Calculated properties

Q: What does r²SCAN give for orthorhombic Nb3CN2 (space group Ima2, no. 46)?
A: The phonon-limited resistivity at 300 K is 35 μΩ cm.

Q: What does HSE give for tetragonal Mn2Pt3 (space group I4/mmm, no. 139) (remark: not the ground state)?
A: The calculated band gap is 0.0 eV.

Q: What does r²SCAN give for trigonal In4N3P (space group P3m1, no. 156)?
A: The lowest optical phonon at the zone centre (negative if imaginary) is 45.21 cm⁻¹.

Task: estimate the r2SCAN+rVV10 result for triclinic Hg2MnZnS2Se2 (space group P1, no. 1) (remark: doubtful: it includes the strain energy of another functional's geometry).
Answer: formation energy -0.6 eV per atom

Task: estimate the r²SCAN result for orthorhombic PdAu5 (space group Cmmm, no. 65) (on the lattice of NiAu5).
Answer: mean distance to the nearest neighbour 2.818 Å and mean distance from the Pd site to its 12 nearest neighbours 2.842 Å

Q: What does MS-PBEl give for rhombohedral NiSnF6 (space group R-3, no. 148)?
A: The largest spin moment on one atom is 1.785 μB.

Q: What does GFN1-xTB (tight binding) give for tetragonal TiSi4C5 (space group I-4m2, no. 119)?
A: The lowest optical phonon at the zone centre (negative if imaginary) is 137.0 cm⁻¹.

Task: estimate the HSE result for cubic KNa2As (space group Fm-3m, no. 225).
Answer: calculated band gap 1.2 eV

Task: estimate the optB88-vdW result for tetragonal PoGa2S4 (space group I4/m, no. 87).
Answer: volume 24 Å³ per atom

Q: What does GGA-PBEsol give for orthorhombic Pd6In3HfGa2 (space group Cmmm, no. 65)?
A: The calculated band gap is 0.0 eV.

Task: estimate the DFT-LDA result for tetragonal rubidium sulfide (space group P42/mnm, no. 136).
Answer: volume 43 Å³ per atom
When Rb2S (Fm-3m) is measured, the volume is 37.31 Å³/atom (diffraction).

Task: estimate the r²SCAN result for EuMn2Bi2 (space group P-3m1) (remark: not the ground state).
Answer: density of states within about 0.2 eV of the Fermi level 0.556 states/eV per atom, spin polarisation near the Fermi level -8.61 %, shear modulus (Hill average) 21.56 GPa, Young's modulus (Hill average) 54.54 GPa, elastic constant C11 69.69 GPa and elastic constant C12 24.69 GPa

Q: What does PET-OMat-S (machine-learned potential) give for trigonal ordered Si0.4375Ge0.5625 (space group P3m1, no. 156) (+1.6% uniaxial strain along [0001])?
A: The volume is 22 Å³ per atom.

Q: What does GGA-PBEsol give for trigonal Ag2HfAs2 (space group P-3m1, no. 164)?
A: The formation energy is -0.3 eV per atom.

Task: estimate the PET-OMAD-S (machine-learned potential) result for monoclinic Ag2Ga2GeO6 (space group C2/m, no. 12) (at 3 GPa) (remark: without LO-TO splitting).
Answer: highest zone-center phonon 659 cm⁻¹

Task: estimate the GGA-PBEsol result for SnGeSSe (space group Pmmn) (remark: without LO-TO splitting).
Answer: highest zone-center phonon 183 cm⁻¹

Task: estimate the r²SCAN result for tetragonal MgCaRh2Ge2 (space group P4mm, no. 99).
Answer: density 6.118 g/cm³, mean distance to the nearest neighbour 2.629 Å, lattice constant a 4.104 Å, lattice constant c 6.697 Å and mean distance from the Mg site to its 18 nearest neighbours 3.412 Å

Q: What does GGA-PBEsol give for hexagonal CaRh3Ga2 (space group P6/mmm, no. 191)?
A: The calculated band gap is 0.0 eV.

Task: estimate the HSE06+D3(BJ) result for trigonal ordered HfS1.5Te0.5 (space group P3m1, no. 156).
Answer: bulk modulus 41 GPa

Q: What does r²SCAN give for Y2Ag (space group I4/mcm)?
A: The formation energy is -0.2 eV per atom.

Task: estimate the DD-RSH-CAM result for orthorhombic CaMg2CdO4 (space group Cmmm, no. 65).
Answer: calculated band gap 5.3 eV

Q: What does HISS+SOC give for orthorhombic ordered In0.2Ga0.8As (space group Imm2, no. 44)?
A: The calculated band gap is 1.2 eV.
Measurements on In0.2Ga0.8As (alloy, F-43m) find a band gap of 1.13 eV (film, 300 K, direct, epitaxial single crystal on (100) GaAs, n = 1e17 to 1e18 cm-3, electroreflectance).

Q: What does GFN1-xTB (tight binding) give for orthorhombic ordered Si0.5Ge0.5 (space group Fmmm, no. 69) (at 3 GPa)?
A: The volume is 23 Å³ per atom.

Q: What does GGA-PBEsol give for tetragonal CoSc2 (space group I4/mcm, no. 140)?
A: The density is 4.616 g/cm³, the mean distance to the nearest neighbour is 2.674 Å, the lattice constant a is 6.214 Å, the lattice constant c is 5.547 Å and the mean distance from the Sc site to its 15 nearest neighbours is 3.136 Å.
In the lab, CoSc2 (I4/mcm) shows a = 6.374, c = 5.616 Å (CuAl2 type).